crystal  symmetry  system  experiment  functional  remark  result
SnSiO4  P21  Bi substituting for Sn, 1 in 4  -  r2SCAN  -  cell parameter a 5.330 angstrom; lattice parameter b 4.320 angstrom; c 7.819 angstrom; average nearest-neighbor distance at the 5-coordinate dopant site 2.209 angstrom; per-atom volume change ΔV/V0 3.047 %
In4Te2SeS  -  freestanding sheet  -  PBE  -  cell parameter a 4.202 angstrom; lattice parameter b 7.233 angstrom; mean nearest-neighbour (NN) spacing 2.688 angstrom; geometric thickness (center to center of the outermost atoms) 5.753 angstrom; mean bond length at the In site for 4-fold coordination 2.770 angstrom
trigonal YGe2SbTe5  P3m1, trigonal  -  -  rev-vdW-DF2  -  cell parameter a 4.274 angstrom; c 17.23 angstrom
orthorhombic germanium(IV) selenide  Fdd2, orthorhombic  -  -  PBEsol  -  cell parameter a 12.41 angstrom; lattice parameter b 23.57 angstrom; c 7.098 angstrom
tetragonal strontium hafnium oxide  -  Y_Sr, 1 out of 6  -  PBEsol  -  cell parameter a 5.677 angstrom; c 8.248 angstrom; average nearest-neighbor distance at the 8-coordinate dopant site 2.603 angstrom; per-atom volume change ΔV/V0 -1.078 %
trigonal RuCoNiAl3  P3m1, trigonal  Pd_Ru, x_Pd = 16.7%  -  PBE  -  cell parameter a 4.134 angstrom; c 5.072 angstrom; average nearest-neighbor distance at the 8-coordinate dopant site 2.574 angstrom; per-atom volume change ΔV/V0 0.563 %
orthorhombic barium titanium oxide  Cmm2, orthorhombic  vanadium substitutional on Ti, doped at 1 in 6, biaxially strained by +3% in the (110) plane  -  PBE  -  cell parameter a 5.567 angstrom; lattice parameter b 5.821 angstrom; c 4.354 angstrom; average distance from the dopant site to its nearest neighbor 1.705 angstrom; per-atom volume change ΔV/V0 -0.171 %
rhombohedral MgZnO2  R3m, rhombohedral  -  -  LDA  -  cell parameter a 3.195 angstrom; c 31.16 angstrom
trigonal ScCu2GaO4  P-3m1, trigonal  Hg_Ga, 1 out of 4  -  r2SCAN  -  cell parameter a 3.166 angstrom; c 11.38 angstrom; average nearest-neighbor distance at the 6-coordinate dopant site 2.282 angstrom; per-atom volume change ΔV/V0 4.553 %
elemental iron  -  slab cut parallel to the (110) plane, thickness t ≈ 14 Å  -  PBEsol  -  cell parameter a 2.800 angstrom; lattice parameter b 3.959 angstrom; mean nearest-neighbour (NN) spacing 2.420 angstrom; geometric thickness (center to center of the outermost atoms) 11.87 angstrom
Li2NbSbO6  R3  Cd substituting for Li (6-fold site), 1 in 8  -  PBE  -  cell parameter a 5.265 angstrom; c 13.89 angstrom; average nearest-neighbor distance at the 6-coordinate dopant site 2.347 angstrom; per-atom volume change ΔV/V0 3.657 %
cubic scandium mononitride  -  -  a = 4.502 Å (rocksalt), density = 4.2 g/cm³  PBE  -  cell parameter a 4.511 angstrom; density 4.266 g cm⁻³; mean nearest-neighbour (NN) spacing 2.256 angstrom; mean bond length at the N site for 6-fold coordination 2.256 angstrom
orthorhombic Ga3NAs2  Imm2, orthorhombic  -  -  PBE  -  cell parameter a 3.786 angstrom; lattice parameter b 11.41 angstrom; c 5.298 angstrom; density 5.411 g cm⁻³; mean nearest-neighbour (NN) spacing 2.162 angstrom; smallest interatomic separation 1.981 angstrom
4H-tin(IV) selenide  -  Nb_Sn, doped at 1 in 8, biaxially strained by -3% in the (0001) plane  -  PBE+D3(BJ)  -  cell parameter a 3.724 angstrom; c 12.23 angstrom; average nearest-neighbor distance at the 6-coordinate dopant site 2.611 angstrom; per-atom volume change ΔV/V0 -0.837 %
aluminium phosphide  -  slab cut parallel to the (110) plane, thickness t ≈ 12 Å  -  PBEsol  -  cell parameter a 3.869 angstrom; lattice parameter b 5.472 angstrom; mean nearest-neighbour (NN) spacing 2.343 angstrom; geometric thickness (center to center of the outermost atoms) 10.05 angstrom
trigonal TaWSSe3  P3m1, trigonal  Fe_W, 1 out of 4  -  rVV10  -  cell parameter a 3.405 angstrom; c 12.64 angstrom; average nearest-neighbor distance at the 6-coordinate dopant site 2.471 angstrom; per-atom volume change ΔV/V0 -0.609 %
beta-trisilicon tetranitride  -  Sb_Si, 1 out of 12  -  PBE  -  cell parameter a 7.763 angstrom; c 2.986 angstrom; average nearest-neighbor distance at the 4-coordinate dopant site 2.051 angstrom; per-atom volume change ΔV/V0 4.599 %
cubic Be4ReGa  F-43m, cubic  -  -  PBEsol  -  cell parameter a 6.170 angstrom
rhombohedral Hf6NbN7  R-3m, rhombohedral  -  -  PBE  -  cell parameter a 3.198 angstrom; c 54.71 angstrom
rhombohedral ScAlN2  R-3m, rhombohedral  Hg_Al, 1 out of 8  -  r2SCAN  -  cell parameter a 3.079 angstrom; c 29.93 angstrom; average nearest-neighbor distance at the 6-coordinate dopant site 2.278 angstrom; per-atom volume change ΔV/V0 3.966 %
trigonal Cd3ZnS2Se2  P3m1, trigonal  -  -  r2SCAN  -  cell parameter a 4.148 angstrom; c 13.75 angstrom
orthorhombic ZrTiSi4  F222, orthorhombic  Hf_Zr, x_Hf = 25%  -  PBE  -  cell parameter a 4.958 angstrom; lattice parameter b 8.495 angstrom; c 8.795 angstrom; average nearest-neighbor distance at the 10-coordinate dopant site 2.761 angstrom; per-atom volume change ΔV/V0 -0.428 %
LaNi2Si  R-3m  -  a = 4.026, c = 15.066 Å (SrCu2Ga type, rhombohedral, single crystal, 300 K, hexagonal setting, single-crystal XRD)  r2SCAN  -  cell parameter a 3.987 angstrom; c 15.10 angstrom
triclinic silicon dioxide  P1, triclinic  Ge_Si (site 1 of 4), 1 out of 8  -  PBEsol  doubtful  cell parameter a 4.954 angstrom; c 7.085 angstrom; average nearest-neighbor distance at the 4-coordinate dopant site 1.745 angstrom; per-atom volume change ΔV/V0 1.128 %
trigonal Fe2Co6NiSi3  P-3m1, trigonal  Ge_Si (14-fold site), x_Ge = 16.7%  -  PBEsol  -  cell parameter a 3.917 angstrom; c 9.626 angstrom; average nearest-neighbor distance at the 14-coordinate dopant site 2.584 angstrom; per-atom volume change ΔV/V0 0.867 %
In2BrCl  -  sheet  -  PBEsol  -  cell parameter a 4.385 angstrom; mean nearest-neighbour (NN) spacing 2.878 angstrom; geometric thickness (center to center of the outermost atoms) 3.463 angstrom; mean bond length at the Cl site for 5-fold coordination 3.098 angstrom; mean bond length at the Br site for 5-fold coordination 3.102 angstrom
C14 HfAl2  P63/mmc, hexagonal  -  a = 5.244 Å (MgZn2 type (C14)), density = 7.532 g/cm³ (X-ray)  PBEsol  -  cell parameter a 5.215 angstrom; c 8.651 angstrom; density 7.577 g cm⁻³; mean nearest-neighbour (NN) spacing 2.735 angstrom; smallest interatomic separation 2.544 angstrom
cubic cobalt sulfoantimonide  P213, cubic  Ni_Co, x_Ni = 12.5%  -  r2SCAN  -  cell parameter a 5.840 angstrom; average nearest-neighbor distance at the 6-coordinate dopant site 2.458 angstrom; per-atom volume change ΔV/V0 0.691 %
Mo2CuAl5  P4/mmm  Hg substituting for Al (next to 6 Al, 2 Cu and 4 Mo), 5% Hg  -  r2SCAN  -  cell parameter a 3.760 angstrom; c 8.304 angstrom; average nearest-neighbor distance at the 12-coordinate dopant site 2.796 angstrom; per-atom volume change ΔV/V0 1.311 %
trigonal GeSi4C5  P3m1, trigonal  Ga_Si (site 2 of 4), 1 out of 16  -  PBE  -  cell parameter a 3.132 angstrom; c 12.88 angstrom; average nearest-neighbor distance at the 4-coordinate dopant site 2.008 angstrom; per-atom volume change ΔV/V0 0.989 %
hexagonal CaMg4Hf  P-6m2, hexagonal  Y_Ca, x_Y = 25%  -  PBE  -  cell parameter a 5.960 angstrom; c 9.537 angstrom; average nearest-neighbor distance at the 16-coordinate dopant site 3.506 angstrom; per-atom volume change ΔV/V0 -0.875 %
orthorhombic Ga5As4Sb  Imm2, orthorhombic  -  -  PBEsol  -  cell parameter a 4.090 angstrom; lattice parameter b 20.42 angstrom; c 5.762 angstrom; density 5.313 g cm⁻³; mean nearest-neighbour (NN) spacing 2.479 angstrom; smallest interatomic separation 2.461 angstrom